Computed values

Crystal  Symmetry  Case  Method  Cell volume per atom [Å3/atom]  lab value
InBAl2N4  Pm  -  DFT (PBE)  10.6  -
In2NP  P3m1  +1.6% uniaxial strain parallel to [1-100]  PBE+D3  20.9  -
ordered CuAl0.25Ga0.75O2  P-3m1  biaxially strained by +2.4% in the (0001) plane  DFT (PBE)  11.6  -
Pr2TiAlO6  R-3  -1% uniaxial strain parallel to [0001]  DFT (PBE)  11.5  -
gamma-trisilicon tetranitride  Fd-3m  biaxially strained by -1% in the (001) plane  GFN1-xTB (tight binding)  8.9  unstrained Si3N4 (P63/m): volume = 10.40 Å³/atom (295 K, diffraction)
LuTa3O9  P21/m  -1.5% biaxial strain in the (100) plane  PET-OMAD-S (machine-learned potential)  12.1  -
LiCaN  Pnma  biaxially strained by +1% in the (001) plane  DFT (PBEsol)  14.1  -
Cd3ZnTe2Se2  Amm2  -2.4% uniaxial strain along [001]  Stillinger-Weber (force field)  29.1  -
Ag2PdBr4  P4/mmm  -  PET-OMAD-S (machine-learned potential)  24.7  -
Y2InGaO6  P-6m2  at 6 GPa  DFT (PBEsol)  12.7  -
ordered WS0.25Se1.5Te0.25  Cm  biaxially strained by -2.25% in the (100) plane  r2SCAN+D3(BJ)  20.1  -
GaBPAs  P3m1  biaxially strained by -2.4% in the (0001) plane  PET-MAD-S 1.6 (machine-learned potential)  16.2  -